Calculated properties

compound	space group	functional	result	lab value
ordered Ba3Sb1.5P0.5	P21/c	r2SCAN+rVV10 shifted to the HSE06 gap	refractive index in the long-wavelength limit 2.80; ion-clamped dielectric constant 7.87; index of refraction n for 589 nm light 3.78; Δn(λ → ∞) 0.093; double refraction for 589 nm light 0.269; direct absorption onset at α = 1 μm⁻¹ 1.53 eV	-
RbTlGa2Br8	R-3	r2SCAN+rVV10 shifted to the HSE06 gap	refractive index in the long-wavelength limit 1.85; ion-clamped dielectric constant 3.44; index of refraction n for 589 nm light 1.90; Δn(λ → ∞) 0.016; double refraction for 589 nm light 0.020; Vd 25	-
PbAtF	P4/nmm	r2SCAN shifted to the HSE06 gap+SOC	refractive index in the long-wavelength limit 2.72; ion-clamped dielectric constant 7.37; index of refraction n for 589 nm light 3.23; Δn(λ → ∞) 0.459; double refraction for 589 nm light 0.805; direct absorption onset at α = 1 μm⁻¹ 1.80 eV	-
SrMgH4	Cmc21	r2SCAN shifted to the HSE06 gap	refractive index in the long-wavelength limit 1.90; ion-clamped dielectric constant 3.59; index of refraction n for 589 nm light 1.96; Δn(λ → ∞) 0.016; double refraction for 589 nm light 0.022; Vd 21	-
Er5Mo2O12	C2	r2SCAN+U shifted to the HSE06 gap	refractive index in the long-wavelength limit 2.22; ion-clamped dielectric constant 4.92; index of refraction n for 589 nm light 2.59; Δn(λ → ∞) 0.237; double refraction for 589 nm light 1.019; direct absorption onset at α = 1 μm⁻¹ 1.71 eV	-
BiMnVO5	P-1	r2SCAN+U shifted to the HSE06 gap	refractive index in the long-wavelength limit 2.27; ion-clamped dielectric constant 5.16; index of refraction n for 589 nm light 2.50; Δn(λ → ∞) 0.172; double refraction for 589 nm light 0.376; direct absorption onset at α = 1 μm⁻¹ 2.29 eV	-
nickel sulfate	Cmcm	r2SCAN+U shifted to the HSE06 gap	refractive index in the long-wavelength limit 1.73; ion-clamped dielectric constant 3.00; index of refraction n for 589 nm light 1.75; Δn(λ → ∞) 0.027; double refraction for 589 nm light 0.027; Vd 58	refractive index 1.723 (powder, at 589 nm, greatest principal value, grain immersion in white light)
Na5Co2S4Br	I4mm	r2SCAN shifted to the HSE06 gap	refractive index in the long-wavelength limit 1.92; ion-clamped dielectric constant 3.68; index of refraction n for 589 nm light 1.98; Δn(λ → ∞) 0.151; double refraction for 589 nm light 0.187; Vd 18	-
C19H11NO3	P-1	r2SCAN+rVV10 shifted to the HSE06 gap	refractive index in the long-wavelength limit 1.95; ion-clamped dielectric constant 3.81; index of refraction n for 589 nm light 2.08; Δn(λ → ∞) 0.617; double refraction for 589 nm light 0.771; Vd 7.5	-
barium cobalt vanadate	R-3	r2SCAN+U shifted to the HSE06 gap	refractive index in the long-wavelength limit 2.11; ion-clamped dielectric constant 4.44; index of refraction n for 589 nm light 2.18; Δn(λ → ∞) 0.011; double refraction for 589 nm light 0.001; Vd 20	-
RbZn2(BO3)Cl2	R32	r2SCAN shifted to the HSE06 gap	refractive index in the long-wavelength limit 1.55; ion-clamped dielectric constant 2.39; index of refraction n for 589 nm light 1.56; Δn(λ → ∞) 0.015; double refraction for 589 nm light 0.017; Vd 54	-
CaZnO2	P3121	r2SCAN shifted to the HSE06 gap	refractive index in the long-wavelength limit 1.84; ion-clamped dielectric constant 3.39; index of refraction n for 589 nm light 1.88; Δn(λ → ∞) 0.004; double refraction for 589 nm light 0.004; Vd 30	-
RbK2TaTe4	I-42m	r2SCAN+rVV10 shifted to the HSE06 gap	refractive index in the long-wavelength limit 2.39; ion-clamped dielectric constant 5.69; index of refraction n for 589 nm light 2.90; Δn(λ → ∞) 0.004; double refraction for 589 nm light 0.039; direct absorption onset at α = 1 μm⁻¹ 1.91 eV	-
PtSnS4	C2/m	r2SCAN+rVV10 shifted to the HSE06 gap	refractive index in the long-wavelength limit 3.05; ion-clamped dielectric constant 9.31; index of refraction n for 589 nm light 3.57; Δn(λ → ∞) 0.322; double refraction for 589 nm light 0.494; direct absorption onset at α = 1 μm⁻¹ 2.38 eV	-
Rb2LiRuCl6	P-3m1	r2SCAN+rVV10 shifted to the HSE06 gap	refractive index in the long-wavelength limit 1.83; ion-clamped dielectric constant 3.35; index of refraction n for 589 nm light 1.94; Δn(λ → ∞) 0.030; double refraction for 589 nm light 0.164; direct absorption onset at α = 1 μm⁻¹ 2.18 eV	-
Li2WBr6	R-3	r2SCAN+U+rVV10 shifted to the HSE06 gap	refractive index in the long-wavelength limit 2.18; ion-clamped dielectric constant 4.75; index of refraction n for 589 nm light 2.28; Δn(λ → ∞) 0.013; double refraction for 589 nm light 0.135; direct absorption onset at α = 1 μm⁻¹ 1.26 eV	-
Ca2Ta2VO8	C2/c	r2SCAN+U shifted to the HSE06 gap	refractive index in the long-wavelength limit 2.08; ion-clamped dielectric constant 4.33; index of refraction n for 589 nm light 2.17; Δn(λ → ∞) 0.072; double refraction for 589 nm light 0.093; direct absorption onset at α = 1 μm⁻¹ 2.74 eV	-
KCu2OsBr8	P-1	r2SCAN+rVV10 shifted to the HSE06 gap	refractive index in the long-wavelength limit 2.72; ion-clamped dielectric constant 7.40; index of refraction n for 589 nm light 1.88; Δn(λ → ∞) 1.223; double refraction for 589 nm light 0.816; direct absorption onset at α = 1 μm⁻¹ 0.89 eV	-
Ca4TcN5	I4	r2SCAN shifted to the HSE06 gap	refractive index in the long-wavelength limit 2.91; ion-clamped dielectric constant 8.49; index of refraction n for 589 nm light 4.43; Δn(λ → ∞) 0.580; double refraction for 589 nm light 2.174; direct absorption onset at α = 1 μm⁻¹ 2.07 eV	-
Sr3Tm2UP6	C2/m	r2SCAN+rVV10 shifted to the HSE06 gap	refractive index in the long-wavelength limit 3.32; ion-clamped dielectric constant 11.0; index of refraction n for 589 nm light 3.84; Δn(λ → ∞) 0.257; double refraction for 589 nm light 0.548; direct absorption onset at α = 1 μm⁻¹ 1.44 eV	-
Li2ZrSe3	C2/m	r2SCAN shifted to the HSE06 gap	refractive index in the long-wavelength limit 2.79; ion-clamped dielectric constant 7.79; index of refraction n for 589 nm light 3.32; Δn(λ → ∞) 0.186; double refraction for 589 nm light 0.399; direct absorption onset at α = 1 μm⁻¹ 2.34 eV	-
spinel magnesium chromite	-	r2SCAN+U shifted to the HSE06 gap	refractive index in the long-wavelength limit 1.98; ion-clamped dielectric constant 3.92; index of refraction n for 589 nm light 2.02; Vd 36; direct absorption onset at α = 1 μm⁻¹ 5.10 eV; calculated absorption onset relative to the band gap 0.36 eV	refractive index 2 (picrochromite, cubic, at 589 nm)
RaSr3Cl8	I4/mmm	r2SCAN+rVV10 shifted to the HSE06 gap	refractive index in the long-wavelength limit 1.70; ion-clamped dielectric constant 2.89; index of refraction n for 589 nm light 1.72; Δn(λ → ∞) 0.000; double refraction for 589 nm light 0.000; Vd 49	-
Rb3InP2	P-1	r2SCAN+rVV10 shifted to the HSE06 gap	refractive index in the long-wavelength limit 2.47; ion-clamped dielectric constant 6.11; index of refraction n for 589 nm light 2.78; Δn(λ → ∞) 0.278; double refraction for 589 nm light 0.524; direct absorption onset at α = 1 μm⁻¹ 1.43 eV	-